Within rev-vdW-DF2, SnSSe (P3m1) (P3m1 order with 10% unlike pairs) is found to have an energy relative to the P3m1 order with 20% unlike pairs of 0.023 meV/atom. Within PET-OMAD-S (machine-learned potential), Cd4SnSeTe4 (R3m) (remark: without LO-TO splitting) is found to have a highest zone-center phonon of 144 cm-1. When unstrained SiC (P3m1) is measured, the volume is 10.34 Å³/atom (diffraction). Within r²SCAN, 19H-silicon carbide (-1.5% biaxial strain in the (0001) plane) is found to have a volume of 10 Å³/atom. the Li-Ca-Hg-Al compound LiCaHgAl (F-43m) was studied in SevenNet-l3i5 (machine-learned potential), where its longitudinal speed of sound in a polycrystal equals 3.050 km/s, its transverse speed of sound in a polycrystal equals 1.083 km/s and its elastic Debye temperature equals 132.5 K. niobium vanadium nitride (NbVN2) (Pmm2) (-1% uniaxial strain along [100]) was studied in PBEsol, where its density of states within about 0.4 eV of the Fermi level equals 0.186 states/eV per atom, its energy relative to the unstrained cell equals 1.611 meV/atom and its uniaxial stress, positive in tension equals -5.362 GPa. bismuth antimonate (Cmmm) (+2.4% uniaxial strain along [001], other dimensions held) was studied in PBE, where its mean distance to the nearest neighbour equals 2.090 Å, its shortest distance from Sb to its first shell of neighbours equals 1.981 Å and its longest distance from Sb to its first shell of neighbours equals 2.127 Å. Within PBE, ruthenium cobalt silicide (RuCoSi4) (R-3m) (at 8 GPa) is found to have a density of states within about 0.4 eV of the Fermi level of 0.397 states/eV per atom. Within PBE, ordered GaSb0.75P0.25 (P-43m) is found to have a lowest optical phonon at the zone centre (negative if imaginary) of 60.83 cm⁻¹. ordered InTe0.5Se0.5 (R3m) was studied in rVV10 (remark: without LO-TO splitting), where its highest zone-center phonon equals 197 cm-1. zinc tungstate (P2/c) was studied in PBE, where its shortest distance from Zn to its first shell of neighbours equals 2.067 Å and its longest distance from Zn to its first shell of neighbours equals 2.264 Å. When Al2CdSe4 (I-4) is measured, the volume is 25.20 Å³/atom (diffraction). Al2CdSe4 (Fd-3m) was studied in PET-OMat-S (machine-learned potential), where its volume equals 24 Å³/atom. the Cu-Co-Ni compound CuCo2Ni3 (C2/m) was studied in MACE-MPA-0 (machine-learned potential), where its volume equals 11 Å³/atom. Experimentally, unstrained Si3N4 (beta, P63/m) has a highest zone-centre phonon of 1045 cm⁻¹ (ceramic, 300 K, micro-Raman). Within PBE, β-silicon nitride (+0.75% biaxial strain in the (0001) plane) (remark: without LO-TO splitting) is found to have a highest zone-center phonon of 1014 cm-1. titanium tungsten oxide (TiWO5) (Pmn21) (-2.4% biaxial strain in the (001) plane) was studied in PBE, where its volume equals 13 Å³/atom. ordered Ti0.5Hf0.5Si2 (F222) was studied in PBE, where its formation energy equals -0.5 eV/atom. Within PBE, ordered Hf0.75Zr0.25O2 (P-42m) is found to have a volume of 11 Å³/atom. Experimentally, GaSe (P63/mmc) has a band gap of 2.09 eV (hexagonal). beta-gallium selenide was studied in GW (G0W0@PBE), where its calculated band gap equals 1.7 eV. A two-dimensional crystal of ordered InTe0.25Se0.25S0.5 was studied in LDA, where its hole mass (harmonic mean over directions) equals 0.245 m_e. Within PBE, gold lead sulfide (Au2PbS3) (Cc) (-0.5% uniaxial strain along [010]) is found to have a lattice constant a of 7.808 Å, a lattice constant b of 15.99 Å, a lattice constant c of 6.737 Å, a density of 5.507 g/cm³, a mean distance to the nearest neighbour of 2.380 Å and a shortest distance from Au to its first shell of neighbours of 2.295 Å. As measured, GaAs (F-43m) has a volume of 22.59 Å³/atom (diffraction). Within r²SCAN, cubic gallium arsenide is found to have a volume of 23 Å³/atom. the Ti-Ta-W-Co compound Ti2TaWCo8 (R3m) (-1% biaxial strain in the (0001) plane) was studied in SevenNet-0 (machine-learned potential), where its volume equals 12 Å³/atom. Within MACE-MPA-0 (machine-learned potential), scandium indium oxide (ScInO3) (R3c) is found to have a volume of 13 Å³/atom. ordered In0.5Ga1.5O3 (Cm) was studied in MACE-MPA-0 (machine-learned potential), where its formation energy equals -1.9 eV/atom. Within LDA, Pd2BaCSe (P4mm) is found to have a volume of 18 Å³/atom. ordered Cd0.875Zn0.125S (P3m1) (+1.6% biaxial strain in the (11-20) plane, other dimensions held) was studied in PBEsol, where its mean distance to the nearest neighbour equals 2.504 Å, its shortest distance from S to its first shell of neighbours equals 2.347 Å and its longest distance from S to its first shell of neighbours equals 2.555 Å. Within PBE, OsCaO2S (P4/mmm) is found to have a volume of 16 Å³/atom. InSbSeTe2 (Imm2) was studied in LAK, where its density of states within about 0.2 eV of the Fermi level equals 0.360 states/eV per atom. Within r²SCAN, titanium nickel silicide (Ti2NiSi6) (Immm) (on the lattice of Co2NiSi6) is found to have a density of states within about 0.2 eV of the Fermi level of 0.418 states/eV per atom. platinum iridium silicide (PtIrSi2) (Pmn21) was studied in PET-OMat-S (machine-learned potential), where its volume equals 15 Å³/atom. Within PBE, Zr2Ge2SeO (P4mm) is found to have a density of 6.714 g/cm³, a mean distance to the nearest neighbour of 2.575 Å, a lattice constant a of 3.492 Å, a lattice constant c of 8.572 Å and a mean distance from the Se site to its 5 nearest neighbours of 2.770 Å. Within vdW-DF, ordered CdS0.5Se0.5 (R3m) (+1.5% biaxial strain in the (0001) plane, other dimensions held) is found to have a hole mass (harmonic mean over directions) of 0.342 m_e, an energy relative to the unstrained cell of 3.979 meV/atom and a mean in-plane stress, positive in tension of 1.382 GPa. Within MACE-MPA-0+D3(BJ) (machine-learned potential), m-hafnia is found to have an energy relative to the fluorite structure of -55.07 meV/atom.